Computed values

r2SCAN gives LuNi2O4 (C2/m) a net magnetic moment of 0.54 μB per atom.
PBEsol predicts that Co3Ge2 (P-6m2) has a net magnetic moment of 0.37 μB per atom.
LDA predicts that Ni₂PtFe (Pmmm) has a net magnetic moment of 1.03 μB per atom.
TPSS predicts that Mn2SSe (C222) (+1.12% shear strain between [001] and [100]) has a net magnetic moment of 0.00 μB per atom.
PBEsol predicts that chromium antimonate (Cmcm) (remark: not the ground state) has a net magnetic moment of 0.48 μB per atom.
LDA+U predicts that MoWV₂Se₈ (P6̄m2) (at the lattice parameters of V₂WMoS₈) has a net magnetic moment of 0.16 μB per atom.
PBEsol gives RbCuAlN2 (P-4m2) a net magnetic moment of 0.07 μB per atom.
AM05 gives IrCo₃ (Pmm2) a net magnetic moment of 1.19 μB per atom.
PBE gives C15 Co₂Nb (Fd3̄m) (remark: doubtful) a net magnetic moment of 0.04 μB per atom.
PBE gives B2 iron monoaluminide a net magnetic moment of 0.37 μB per atom.
rSCAN predicts that iron palladium (Pm3̄m) (remark: not the ground state) has a net magnetic moment of 1.84 μB per atom. In the lab, FePd (disordered fcc, Fm-3m) shows a saturation moment per atom of 1.5 μB (298 K, atomically disordered).
r2SCAN gives MnHgSbO₄ (P4₃22) a net magnetic moment of 0.66 μB per atom.
AM05 predicts that Ni₅Pd₃ (Pm) ((001) in-plane biaxial strain of -2.4%) has a net magnetic moment of 0.53 μB per atom.
r2SCAN predicts that RuTiSr₂O₆ (I4/m) (ε = +3% along [001], all other strain components zero) has a net magnetic moment of 0.20 μB per atom.
WC predicts that CoCu2 (I4/mmm) (+1% biaxial strain in the (110) plane) has a net magnetic moment of 0.53 μB per atom.
PBE+U gives Cs2MnHgF6 (I4/mmm) a net magnetic moment of 0.00 μB per atom.
PBE gives L10 GaMn a net magnetic moment of 1.24 μB per atom.
PBE predicts that NiMnPtFe (Pmmm) has a net magnetic moment of 1.79 μB per atom.
HSE06 predicts that CoMnV2O7 (C2) has a net magnetic moment of 0.73 μB per atom.
PBEsol predicts that CrTiO₄ (Pmn2₁) has a net magnetic moment of 0.33 μB per atom.
PBE+U predicts that ferrous metasilicate (C2/c) has a net magnetic moment of 0.80 μB per atom.
PBEsol gives SnFe₂Mn (P4/mmm) a net magnetic moment of 0.29 μB per atom. Experiment gives SnFe2Mn (P63/mmc) a saturation moment per atom of 1.468 μB (polycrystal, 10 K).
PBEsol predicts that EuCd2Ag3 (Cmmm) (on the lattice of EuAg3Au2) has a net magnetic moment of 1.18 μB per atom.
PBE gives ZnMnO₂ (Pm) (at the lattice parameters of CoZnO₂) a net magnetic moment of 0.00 μB per atom.
PBE gives half-Heusler NiMnSb (F4̄3m) a net magnetic moment of 1.33 μB per atom. As measured, it has a saturation moment per atom of 1.3 μB (half-Heusler, approximate value).
PBEsol predicts that AlCuCo (P3m1) (remark: doubtful) has a net magnetic moment of 0.28 μB per atom.
PBE+D3(BJ) gives ReMo₃S₄Se₄ (P3m1) (ε_biax = -2.25% in the (0001) plane, all other strains zero) a net magnetic moment of 0.00 μB per atom.
HSE06 predicts that ZrCuSiAs-type MnLaAsO (at 4 GPa) has a net magnetic moment of 0.00 μB per atom.
r2SCAN gives distrontium rhodate (I4/mmm) a net magnetic moment of 0.15 μB per atom.
revTPSS gives Fe2PdNi (P4/mmm) a net magnetic moment of 1.65 μB per atom.
PBE predicts that NiFe₂ (I4/mmm) (at 1.5 GPa) has a net magnetic moment of 1.88 μB per atom.
rev-vdW-DF2 predicts that ReMo₂TiS₈ (P3m1) has a net magnetic moment of 0.04 μB per atom.